trigonal Y2H2ClI3 (space group P3m1, #156), Se-for-Cl substitution (SeCl), sublattice concentration 1/4
functional: HSE03
calculated widest gap near the Fermi level: 3.081 eV
calculated gap between filled and empty levels: 0.240 eV
net spin moment of the cell: 1 μB
largest spin moment on one atom: 0.535 μB

trigonal ordered In0.25Ga0.5Al0.25P (space group P3m1, #156), neutral Ga monovacancy (VGa) (site 1 of 2), periodic cell with 32 atoms
functional: DFT-PBEsol
remark: doubtful: the moment doesn't fit the electron count, so bands are partly filled on this k-mesh
calculated widest gap near the Fermi level: 0.915 eV
calculated gap between filled and empty levels: 0.000 eV

BeCu2SnTe4 (space group I-4)
functional: hybrid DFT (HSE06)
calculated widest gap near the Fermi level: 0.912 eV
calculated gap between filled and empty levels: 0.912 eV

monoclinic Li5AuO4 (space group C2/m, #12), S-for-O substitution (SO), sublattice concentration 1/16
functional: DFT (r2SCAN)
calculated widest gap near the Fermi level: 2.246 eV
calculated gap between filled and empty levels: 2.246 eV

hexagonal Sr5As3H (space group P63/mcm, #193), P-for-As substitution (PAs), sublattice concentration 1/12
functional: hybrid DFT (HSE06)
calculated widest gap near the Fermi level: 1.292 eV
calculated gap between filled and empty levels: 1.292 eV

orthorhombic GaBAs2 (space group Fmm2, #42), neutral Ga-on-B antisite (GaB) (site 1 of 2), periodic cell with 32 atoms
functional: DSH
calculated widest gap near the Fermi level: 1.257 eV
calculated gap between filled and empty levels: 1.257 eV

monoclinic Ag2HgGeS2Se2 (space group C2, #5), Ga-for-Hg substitution (GaHg), sublattice concentration 1/4
functional: HISS
calculated widest gap near the Fermi level: 0.799 eV
calculated gap between filled and empty levels: 0.000 eV

orthorhombic Rb2AuBi (space group Cmcm, #63), Mn-for-Au substitution (MnAu), sublattice concentration 1/8
functional: DFT (r2SCAN)
calculated widest gap near the Fermi level: 0.549 eV
calculated gap between filled and empty levels: 0.105 eV

rhombohedral TiVO3 (space group R3c, #161)
functional: hybrid DFT (HSE06)
calculated widest gap near the Fermi level: 1.037 eV
calculated gap between filled and empty levels: 1.037 eV
largest spin moment on one atom: 2.298 μB

monoclinic Y2C3N6 (space group C2/m, #12), As-for-N substitution (AsN) (site 2 of 3), 16.7% As substitution
functional: DFT-PBEsol
calculated widest gap near the Fermi level: 1.179 eV
calculated gap between filled and empty levels: 1.179 eV

c-Zr3N4 (space group I-43d, #220)
functional: hybrid DFT (HSE06)
calculated widest gap near the Fermi level: 1.566 eV
calculated gap between filled and empty levels: 1.566 eV
experimental value: band gap = 1.6 eV (cubic (c-Zr3N4))

CoAsO4 (space group Imma), Sn substituting for As, 1 in 4
functional: hybrid DFT (HSE06)
calculated widest gap near the Fermi level: 2.908 eV
calculated gap between filled and empty levels: 0.000 eV
net spin moment of the cell: 1 μB
largest spin moment on one atom: 0.132 μB

HfZr2TiO8 (space group C2/m), neutral Hf-on-Zr antisite, 36-atom cell
functional: DFT-PBEsol
calculated widest gap near the Fermi level: 2.520 eV
calculated gap between filled and empty levels: 2.520 eV

trigonal ordered In0.125Ga0.875Te0.25Se0.75 (space group P3m1, #156), neutral native In interstitial (In_{i}), periodic cell with 48 atoms
functional: HSE06+D3(BJ)
calculated widest gap near the Fermi level: 0.532 eV
calculated gap between filled and empty levels: 0.000 eV

HP-Bi2O3 (space group P31c, #159), Cd-for-Bi substitution (CdBi) (5-fold site), 12.5% Cd substitution
functional: r2SCAN+D3(BJ)
calculated widest gap near the Fermi level: 2.126 eV
calculated gap between filled and empty levels: 0.000 eV
experimental value: undoped Bi2O3 (phase not stated): band gap = 2.8 eV (300 K, direct)

NaAcFeH6 (space group P3m1), neutral Ac vacancy, 54-atom cell
functional: hybrid DFT (HSE06)
calculated widest gap near the Fermi level: 2.418 eV
calculated gap between filled and empty levels: 2.418 eV
net spin moment of the cell: 3 μB
largest spin moment on one atom: 0.937 μB

orthorhombic MgAg2GeS4 (space group Pmn21, #31), neutral S monovacancy (VS) (site 1 of 3), periodic cell with 32 atoms
functional: HISS+SOC
calculated widest gap near the Fermi level: 2.896 eV
calculated gap between filled and empty levels: 2.896 eV

tetragonal Na2HgSnSe4 (space group I-4, #82), Ga-for-Hg substitution (GaHg), sublattice concentration 1/4
functional: DFT-PBEsol
calculated widest gap near the Fermi level: 0.964 eV
calculated gap between filled and empty levels: 0.000 eV

orthorhombic Cs2PtP2 (space group Cmcm, #63), neutral Cs monovacancy (VCs) (14-fold site), periodic cell with 30 atoms
functional: hybrid DFT (HSE06)
remark: doubtful: the run may have ended in a false, metastable or unconverged electronic or spin state
calculated widest gap near the Fermi level: 1.576 eV
net spin moment of the cell: 0.001 μB
largest spin moment on one atom: 0.001 μB

monoclinic Ga2AlN3 (space group Pm, #6)
functional: hybrid DFT (HSE06)
calculated widest gap near the Fermi level: 3.689 eV
calculated gap between filled and empty levels: 3.689 eV
experimental value: Ga2AlN3 (alloy, P63mc): band gap = 4.09 eV (film, photoluminescence peak)

tetragonal Ga2Te5 (space group I4/m, #87), Pb-for-Te substitution (PbTe) (4-fold site), sublattice concentration 1/20
functional: hybrid DFT (HSE06)
calculated widest gap near the Fermi level: 1.457 eV
calculated gap between filled and empty levels: 1.457 eV
experimental value: Ga2Te5 (I4/m): smallest direct gap = 1.36 eV (film, optical absorption corrected for scattering)

Ca4NBiSe (space group Cmcm), neutral H interstitial, 28-atom cell
functional: hybrid DFT (HSE06)
calculated widest gap near the Fermi level: 1.554 eV
calculated gap between filled and empty levels: 0.000 eV

In3Al2P3Sb2 (space group Cm), N substituting for P (site 3 of 3), 1 in 9
functional: hybrid DFT (HSE06)
calculated widest gap near the Fermi level: 0.604 eV
calculated gap between filled and empty levels: 0.604 eV

monoclinic KMgAuSe2 (space group P2/c, #13), neutral Mg monovacancy (VMg), periodic cell with 30 atoms
functional: RS-DDH
calculated widest gap near the Fermi level: 2.447 eV
calculated gap between filled and empty levels: 2.447 eV